Calculated properties

With DD-r2SCANH, we obtain for the neutral Pt self-interstitial in monoclinic Rb2PtAs2 [C2/c] (30-atom cell) a calculated widest gap near the Fermi level of 1.215 eV and a calculated gap between filled and empty levels of 1.215 eV.
With DFT-r2SCAN, we obtain for Li substituting for Cd in CdAs2 [I4122] (1 in 8) a substitution energy of -0.08 eV.
Calculations on tetragonal La2Pt4AlGe3 [P-4m2] with OFR2 yield a density of states within about 0.4 eV of the Fermi level of 0.552 states/eV per atom.
Calculations on monoclinic In3Ga2As4Sb [Cm] with DFT-r2SCAN yield a volume of 27.3 Å³ per atom.
With HSE12, we obtain for Sb substituting for Pt in L12 MnPt3 [Pm-3m] (1 in 24) (remark: doubtful) a net spin moment of the cell of 41.38 μB.
Calculations on a neutral Ga-on-Sb antisite defect (next to 4 In) in triclinic In3GaPSb3 [P1] (32-atom cell) with DFT (LDA) yield a calculated gap between filled and empty levels of 0.000 eV.
With DFT-PBEsol, we obtain for a Si atom occupying an In lattice site in monoclinic Sr3MgIn [C2/c] (1 in 6) a lattice constant a of 5.727 Å, a lattice constant b of 22.08 Å, a lattice constant c of 5.724 Å, a mean distance from the doped site to its 8 nearest neighbours of 3.363 Å and a change in volume per atom of -1.597 %.
With DD-RSH-CAM, we obtain for monoclinic Li4Pb2SnGeS4Se4 [P2] a calculated band gap of 2.67 eV.
With DFT (LDA), we obtain for GeSiO4 [Cmmm] a calculated widest gap near the Fermi level of 2.974 eV and a calculated gap between filled and empty levels of 2.974 eV.
Calculations on the (110) surface of B2 ZrCo [Pm-3m] (11.1 Å film) with DFT-r2SCAN (remark: not the ground state) yield a mean distance to the nearest neighbour of 2.692 Å, a distance between the film's outermost nuclei of 9.165 Å and a shortest distance between two atoms of 2.568 Å.
Calculations on a Se atom occupying a F lattice site (next to 1 Hf and 1 Li) in tetragonal Li2CaHfF8 [I-4] (1 in 32) with DFT-r2SCAN yield a substitution energy of 7.06 eV.
With OFR2, we obtain for a Ni atom occupying a Pd lattice site (4-fold site) in tetragonal La2Pd3CuAl4 [P-4m2] (1 in 12) (remark: doubtful: it includes the strain energy of another functional's geometry) a substitution energy of 0.82 eV.
With PET-OMat-S (machine-learned potential), we obtain for the neutral Sc self-interstitial in orthorhombic Sc2Ni5Cu5 [Pmmm] (24-atom cell, from the pure elements) a formation energy of 0.65 eV.
Calculations on the neutral W vacancy in cubic W3Ge [Pm-3n] (32-atom cell) with DFT-PBEsol yield a density of states within about 0.4 eV of the Fermi level of 0.464 states/eV per atom.
With PET-OMat-S (machine-learned potential), we obtain for tetragonal MgZr2Ir3 [P4/mmm] an elastic constant C11 of 178.2 GPa, an elastic constant C12 of 225.9 GPa, an elastic constant C13 of 93.40 GPa, an elastic constant C33 of 266.5 GPa and an elastic constant C44 of 65.74 GPa.
With SOGGA, we obtain for In substituting for Mo (site 1 of 2) in Mo2VSnS8 [P3m1] (1 in 6) (remark: doubtful: it includes the strain energy of another functional's geometry) a substitution energy of 4.38 eV.
With HISS, we obtain for hexagonal ScCuIn(11-20) [P6_3/mmc] (4.5 Å film) a work function of 4.13 eV.
Calculations on tetragonal Co4PdAl5(110) [P4/mmm] (4.0 Å film) with HISS (remark: doubtful) yield a density of states within about 0.2 eV of the Fermi level of 0.361 states/eV per atom.
With SCAN, we obtain for PtBi2 [P-3m1] a density of states within about 0.4 eV of the Fermi level of 0.551 states/eV per atom.
Calculations on a Sb atom occupying a Sn lattice site (8-fold site) in orthorhombic Sr5Sn3 [Fmmm] (1 in 12) with PBEsol+D3(BJ) (remark: doubtful: it includes the strain energy of another functional's geometry) yield a substitution energy of -0.90 eV.
Calculations on monoclinic VGe2O6 [C2/c] with DFT-HSE06 yield a largest spin moment on one atom of 0.835 μB.
With DFT-HSE06, we obtain for the (10-10) surface of CuAuO2 [P63/mmc] (7.7 Å film) a net magnetic moment of 0.08 μB per atom.
With optB86b-vdW, we obtain for a (001) film of MgHf4N5 (about 9 Å thick ({100} on the underlying cubic axes), with Cd for the outermost Mg) a calculated band gap of 0.00 eV.
Calculations on a Se atom occupying an As lattice site in orthorhombic AgAsS [Pnma] (1 in 8) with DFT-r2SCAN (remark: doubtful) yield a substitution energy of 0.81 eV.
With DFT-r2SCAN, we obtain for the neutral Se vacancy (site 2 of 2) in orthorhombic Cd2SSe [Pmm2] (24-atom cell, from the pure elements) (remark: doubtful: it includes the strain energy of another functional's geometry) a formation energy of 2.98 eV.
Calculations on a (010) film of Co2Ni3As2 (about 11 Å thick (on the ordered crystal's own axes), with Ru for the outermost Co) with DFT-HSE06 (remark: doubtful: the cells may be in different spin or electronic states, so their differences needn't come from the stated change) yield a work function of 4.36 eV.
With DFT-r2SCAN, we obtain for VMn2Ga [Fm-3m] (remark: doubtful) a lattice constant a of 6.052 Å, a density of 6.908 g/cm³, a mean distance to the nearest neighbour of 2.621 Å and a shortest distance between two atoms of 2.621 Å. Experimentally, VMn2Ga (Fm-3m) has a = 5.905 Å (polycrystal, X-ray diffraction).
With DFT-r2SCAN, we obtain for cubic ZrTiMoPd(110) [F-43m] (9.1 Å film) a density of states within about 0.2 eV of the Fermi level of 0.766 states/eV per atom.
Calculations on Pd4Ag2Au [C2] with DFT-r2SCAN yield a density of 12.47 g/cm³, a mean distance to the nearest neighbour of 2.797 Å, a lattice constant a of 4.900 Å, a lattice constant b of 19.81 Å, a lattice constant c of 4.902 Å and a β of the conventional cell of 110.2 °.
Calculations on hexagonal LaRh6Si3Sb [P-6m2] with DFT-HSE06 yield a density of states within about 0.4 eV of the Fermi level of 0.297 states/eV per atom.
With DFT-r2SCAN, we obtain for a neutral As interstitial in La4BiAs2 [P21/m] (28-atom cell) a largest shift of a host atom of 0.991 Å.
Calculations on monoclinic HfTiN(001) [C2/m] (4.8 Å film) with DFT-PBEsol yield a calculated band gap of 0.00 eV.